First-principles data

Compound  Symmetry  Case  Theory  Remark  Volume [Å³ per atom]  experiment
zircon lutetium orthovanadate  -  -  PBEsol  -  12.4  volume = 12.80 Å³/atom (298 K, diffraction)
CaCu3V4O12  Im-3  -  PBE  -  9.8  volume = 9.66 Å³/atom (diffraction)
ordered CdSe<sub>0.5</sub>Te<sub>0.5</sub>  C222, No. 21  C222 atomic arrangement  r2SCAN  -  31.9  -
AuAgLa  P-6m2, No. 187  -  PBE  -  24.8  -
Sn<sub>2</sub>SrPbO<sub>6</sub>  P4/mmm, No. 123  -  SevenNet-0 (machine-learned potential)  -  14.0  -
Li2InSn  Fm-3m  -  AM05  -  19.0  -
nickeline (NiAs)  P63/mmc  -  PBE  -  14.6  volume = 14.07 Å³/atom (diffraction)
NaTl3  Pm-3m  -  MACE-MPA-0 (machine-learned potential)  -  29.5  -
MoZrSiN  R3m, No. 160  -  PBE  -  14.5  -
MnSc<sub>2</sub>O<sub>3</sub>S  P-6m2, No. 187  -  PET-OMat-S (machine-learned potential)  doubtful: it relaxed to a cell whose proportions differ from the given one's by over 8%  17.8  -
B1 lithium fluoride  -  -  rSCAN  -  8.1  volume = 8.17 Å³/atom (diffraction)
ordered W<sub>0.5</sub>Mo<sub>0.5</sub>Ge<sub>0.5</sub>Si<sub>1.5</sub>  Cm, No. 8  -  PET-MAD-S 1.6 (machine-learned potential)  -  13.7  -
ordered GaSe<sub>0.5</sub>S<sub>0.5</sub>  P-6m2, No. 187  -  PBE+D3(BJ)  -  22.8  -
NiCoFe<sub>2</sub>  P4/mmm, No. 123  +1% uniaxial strain parallel to [001]  PBEsol  -  11.0  -
AlCNi<sub>3</sub>  Pm-3m, No. 221  (001) biaxial strain, ε = -0.75%  PBE  -  10.6  -
ordered InP<sub>0.6</sub>As<sub>0.4</sub>  R3m, No. 160  -  SevenNet-l3i5 (machine-learned potential)  -  27.7  -